MnTi7Ta2O20 (manganese titanium tantalum oxide) (#65) was studied in r2SCAN+U, where its theoretical density equals 5.47 g cm⁻³ and its signed distance to the hull of all other phases (positive above) equals 22 meV/atom.
LuNi intermetallic (#141) was studied in DFT-r2SCAN, where its calculated band gap equals 0.0 eV.
Within DFT-r2SCAN, Cs2BaSrCl6 (cesium barium strontium chloride) (#225) is found to have a net magnetic moment μ of 0.0 μB per atom.
antifluorite rubidium(I) oxide was studied in diffusion Monte Carlo on cohesion (with LDA's fixed nodes, against r2SCAN), where its DMC correction to the cohesive energy equals 0.02 eV per atom.
Within r2SCAN+rVV10, KMo2Br7 (potassium molybdenum bromide) (#63) is found to have a theoretical density of 4.53 g cm⁻³, a signed distance to the hull of all other phases (positive above) of 25 meV/atom and a cohesive energy of the solid of 3.33 eV per atom.
Within DFT-r2SCAN, LiSrZr2F11 (lithium strontium zirconium fluoride) (#8) is found to have a ΔEf of -4.0 eV per atom.
Within DFT-PBE, LaSb (F-43m) is found to have a volume per atom of 48 Å^3/atom. Measurements on LaSb (Fm-3m) find a volume of 33.93 Å³/atom (diffraction).
ThCo2Si2 (thorium cobalt silicide) (#139) was studied in DFT-r2SCAN, where its ΔEf equals -0.7 eV per atom.
Within DFT-PBE, TiMnFe2Sb2 (P-4m2) is found to have a ΔEf of -0.2 eV per atom.
AuBe5-type ZrNi5 was studied in DFT-PBE, where its net magnetic moment μ equals 0.1 μB per atom.
Li2CuO2 (Immm) was studied in PBE+D3, where its volume per atom equals 10 Å^3/atom. When Li2CuO2 (Immm) is measured, the volume is 9.62 Å³/atom (diffraction).
Within DFT-r2SCAN, YMn3Al4O12 (yttrium manganese aluminum oxide) (#204) is found to have a calculated band gap of 2.9 eV.
ZrBC (#63) was studied in DFT-r2SCAN, where its ΔEf equals -0.7 eV per atom.
La2SbO2 (#139) was studied in DFT-r2SCAN, where its bulk modulus K equals 67 GPa.
TlY2Cl7 (thallium yttrium chloride) (#146) was studied in DFT-HSE06, where its calculated band gap equals 5.4 eV.
CsMnSb (cesium manganese antimonide) (#194) was studied in r2SCAN+rVV10, where its largest local moment equals 4.34 μ_B, its net magnetization equals 0.00 T and its E(lowest non-FM order) − E(FM) equals -39 meV per magnetic atom. Experimentally, CsMnSb (P4/nmm) has an ordered moment of 4.31 μB (for Mn, at 10 K, by neutron diffraction).
CrIr3 (P63/mmc) (no spin) was studied in DFT-r2SCAN, where its volume per atom equals 13 Å^3/atom.
KNaTi2O4 (potassium sodium titanium oxide) (#166) was studied in DFT-r2SCAN, where its theoretical density equals 3.98 g cm⁻³, its signed distance to the hull of all other phases (positive above) equals 68 meV/atom, its cohesive energy of the solid equals 5.47 eV per atom and its DOS(EF) equals 0.25 per eV per atom.
Within HSEsol, CsCdAuS2 (cesium cadmium gold sulfide) (#67) is found to have a volume per atom of 28 Å^3/atom. Experimentally, it has a volume of 27.93 Å³/atom (diffraction).
Within DD-r2SCANH with spin-orbit coupling, BeGaBS4 (#82) is found to have a calculated band gap of 3.6 eV.
Within r2SCAN+U+rVV10, Tl3MnBr5 (thallium manganese bromide) (#15) is found to have a theoretical density of 6.57 g cm⁻³ and a signed distance to the hull of all other phases (positive above) of 41 meV/atom.
Fe2SeI4 (#5) was studied in DFT-PBE, where its ΔEf equals -0.2 eV per atom.
Within DFT-r2SCAN, vacancy-ordered double perovskite cesium hexabromoplatinate(IV) is found to have a theoretical density of 4.95 g cm⁻³, a signed distance to the hull of all other phases (positive above) of -148 meV/atom and a cohesive energy of the solid of 2.91 eV per atom.
Within DFT-r2SCAN, GdGaWO6 (gadolinium gallium tungsten oxide) (#2) is found to have a calculated direct band gap of 3.76 eV.